Computed values

compound; space group; system; theory; remark; result; observed
Ag9Al5Ga; R3; -; HSE; doubtful; density of states within about 0.4 eV of the Fermi level 0.228 states/eV per atom; -
USb2; P4/nmm; -; GGA-PBEsol; -; "density of states within about 0.4 eV of the Fermi level 2.154 states/eV per atom; largest spin moment on one atom 1.815 μB"; ordered moment = 1.88 μB (for U)
Mn4Ru2Pd2CoNi3; I4mm; -; GGA-PBEsol; -; "density of states within about 0.4 eV of the Fermi level 1.182 states/eV per atom; spin polarisation near the Fermi level -6.21 %; largest spin moment on one atom 3.449 μB"; -
C8H6N2O2Te4; P-1; -; PBEsol+D3(BJ); -; density of states within about 0.4 eV of the Fermi level 0.099 states/eV per atom; -
Zr6FeCd5; Immm; -; GGA-PBEsol; -; density of states within about 0.4 eV of the Fermi level 0.796 states/eV per atom; -
HfZr3STe7; P3m1; +1.6% equibiaxial strain in (0001); optB88-vdW; -; density of states within about 0.4 eV of the Fermi level 0.315 states/eV per atom; -
SnP4S7; P-3m1; -; LDA; -; density of states within about 0.4 eV of the Fermi level 0.261 states/eV per atom; -
Ti3ZrBi2P2; P-6m2; -; GGA-PBEsol; -; density of states within about 0.4 eV of the Fermi level 0.520 states/eV per atom; -
MgO10; P4/mmm; -; r²SCAN+D3(BJ); -; density of states within about 0.4 eV of the Fermi level 0.750 states/eV per atom; -
1T-VTe2; P-3m1; no spin; GGA-PBEsol; -; density of states within about 0.4 eV of the Fermi level 0.824 states/eV per atom; -
La3Ni2C6; I4/mmm; -; HSE; -; density of states within about 0.4 eV of the Fermi level 0.474 states/eV per atom; -
ZnPtBi2O8; P2/m; -; GGA-PBEsol; doubtful: the average over energy may be far from the value at the Fermi level itself, and can even change the other way; density of states within about 0.4 eV of the Fermi level 0.280 states/eV per atom; -